First-principles data

ZrSiS [P4/nmm] was studied in PBEsol, where its volume equals 17 Å³ per atom. When it is measured, the volume is 16.95 Å³/atom (diffraction).